With SevenNet-0 (machine-learned potential), we obtain for Br3Ca2CdSb in P4/mmm, tetragonal an elastic Debye temperature of 181.0 K. Calculations on BaCd2K2Te4 in C2/m, monoclinic with HISS yield an electron effective mass of 0.23 m_e. Calculations on the (100) facet of CHf3N2Nb in Imm2, orthorhombic (film 11.1 angstroms in thickness) with r2SCAN+SOC (remark: doubtful: it includes the strain energy of another functional's geometry) yield a surface energy of 1.71 J/m2. With optB88-vdW, we obtain for the (11-20) facet of Al5Co in P-3m1, trigonal (film 8.4 angstroms in thickness) a work function of 3.88 eV. With r2SCAN meta-GGA, we obtain for Cd substituting for Al (site 3 of 3) in Al5In2Sb7 in I-4m2, tetragonal (1 out of 10) a substitution energy of 0.81 eV. With DD-RSH-CAM, we obtain for Bi substituting for Nb in fergusonite NbO4Y (1 out of 4) a calculated widest gap near the Fermi level of 4.677 eV and a calculated gap between filled and empty levels of 4.677 eV. Measurements on undoped NbO4Y (monoclinic fergusonite, C2/c) find a band gap of 4.55 eV (powder, UV-vis diffuse reflectance). With HSE06 hybrid DFT, we obtain for the (110) surface of HfZr3N4 in P4/mmm (9.1 Å film) a calculated band gap of 0.00 eV. Calculations on the (110) facet of ordered In0.6Ga0.4Te in I4/mmm, tetragonal (film 9.1 angstroms in thickness) with r2SCAN meta-GGA yield a mean distance to the nearest neighbour of 2.992 Å, a distance between the film's outermost nuclei of 6.516 Å and a shortest distance between two atoms of 2.894 Å. Calculations on the (11-20) facet of As2HfMg in R-3m, rhombohedral (film 5.7 angstroms in thickness) with DFT-LDA yield a calculated band gap of 0.00 eV. Calculations on the (110) facet of CaGaIrSn in Cmc2_1, orthorhombic (film 11.8 angstroms in thickness) with SCAN+rVV10 yield a work function of 4.53 eV. With HSE06 hybrid DFT, we obtain for a neutral In vacancy in InGa3AlP5 in P1 (40-atom cell, from the pure elements) (remark: doubtful: it includes the strain energy of another functional's geometry) a formation energy of 4.76 eV. With r2SCAN meta-GGA, we obtain for Cr substituting for vanadium (14-fold site) in Fe3Ru3V2 in R3m, rhombohedral (1 out of 8) (remark: doubtful) a density of states within about 0.4 eV of the Fermi level of 0.582 states/eV per atom, a spin polarisation near the Fermi level of 3.87 %, a net spin moment of the cell of 39.67 μB and a largest spin moment on one atom of 3.170 μB. Calculations on Ga3IrScSn2Y2 in Amm2, orthorhombic with HSE06 hybrid DFT yield a density of states within about 0.4 eV of the Fermi level of 0.255 states/eV per atom. With MACE-MPA-0 (machine-learned potential), we obtain for a neutral Sn interstitial in Ti6Sn2O in P-3m1 (27-atom cell, from the pure elements) a formation energy of 5.11 eV. Calculations on BiSbSnTe4 in P2/m, monoclinic with r2SCAN+rVV10 yield a formation energy of -0.22 eV/atom. With vdW-DF-cx, we obtain for the (001) facet of Br4Cl2IrK2 in C2/m, monoclinic (film 5.8 angstroms in thickness) a density of states within about 0.2 eV of the Fermi level of 0.894 states/eV per atom, a spin polarisation near the Fermi level of -40.62 % and a largest spin moment on one atom of 0.417 μB. With r2SCAN meta-GGA, we obtain for Zn substituting for Ge (site 2 of 2) in Ag4CdGe2S7 in Cc (1 in 4) a lattice constant a of 17.47 Å, a lattice constant b of 6.829 Å, a lattice constant c of 10.61 Å, a mean distance from the doped site to its 4 nearest neighbours of 2.321 Å and a change in volume per atom of -0.394 %. With DFT (PBEsol), we obtain for Au2EuGe2 in I4/mmm, tetragonal a volume of 20.2 Å³/atom. With r2SCAN meta-GGA, we obtain for the neutral Zn vacancy (site 1 of 2) in ordered Cd0.6Zn0.4S0.2Se0.8 in Cm, monoclinic (supercell of 30 atoms) (remark: doubtful: the moment doesn't fit the electron count, so bands are partly filled on this k-mesh) a net spin moment of the cell of 1.006 μB and a largest spin moment on one atom of 0.163 μB. With r2SCAN+SOC, we obtain for the (001) surface of Pb3S2I2 in C2/m (16.2 Å film) an electron affinity of 4.27 eV. Calculations on the (100) facet of Al2AuZr in Cmcm, orthorhombic (film 10.2 angstroms in thickness) with r2SCAN meta-GGA yield a surface energy of 1.72 J/m2. With DFT (PBEsol), we obtain for Hg substituting for Ga in D03 Fe3Ga (1 out of 8) a density of states within about 0.4 eV of the Fermi level of 0.950 states/eV per atom, a spin polarisation near the Fermi level of -35.69 %, a net spin moment of the cell of 49.18 μB and a largest spin moment on one atom of 2.465 μB. With PBEsol+DMFT, we obtain for Co substituting for Fe (4-fold site) in H3Fe2O3Cl in R-3m (1 in 8) a largest lasting moment of a d shell in the paramagnet of 3.870 μB and a largest instantaneous moment of a d shell of 3.887 μB. With r2SCAN meta-GGA, we obtain for neutral Zr on the Rh site in RhRuZr4 in P4/mmm, tetragonal (supercell of 24 atoms) a mean outward shift of the defect site's first shell of neighbours of 0.061 Å and a largest shift of a host atom of 0.065 Å. With r2SCAN meta-GGA, we obtain for a neutral H interstitial in WMo3 in Pm-3n (32-atom cell) a density of states within about 0.4 eV of the Fermi level of 0.557 states/eV per atom. With PBEsol+SOC, we obtain for the (110) facet of GdPtSi in I4_1md, tetragonal (film 4.3 angstroms in thickness) a work function of 3.51 eV. Calculations on neutral Sb on the In site in a sheet of InSbSe3 (supercell of 35 atoms) with DFT (PBEsol) (remark: doubtful) yield an ionization potential of 5.31 eV. With r2SCAN0, we obtain for Zn substituting for Cu in CuFHO in P2_1/c, monoclinic (1 out of 8) a calculated widest gap near the Fermi level of 5.740 eV, a calculated gap between filled and empty levels of 5.740 eV, a net spin moment of the cell of 1 μB and a largest spin moment on one atom of 0.814 μB. With DFT-LDA, we obtain for the (001) surface of ZrIr in Cmcm (6.5 Å film) (remark: doubtful: it includes the strain energy of another functional's geometry) a surface energy of 2.61 J/m2. With r2SCAN meta-GGA, we obtain for Li substituting for Zn in AuCu2Zn in P4/mmm (1 in 8) a density of states within about 0.4 eV of the Fermi level of 0.286 states/eV per atom. With MACE-MPA-0 (machine-learned potential), we obtain for Au4Pt5 in I4/mmm, tetragonal a volume of 16.6 Å³/atom. Calculations on K2BF6 in Cm with r2SCAN meta-GGA yield a density of states within about 0.4 eV of the Fermi level of 0.291 states/eV per atom.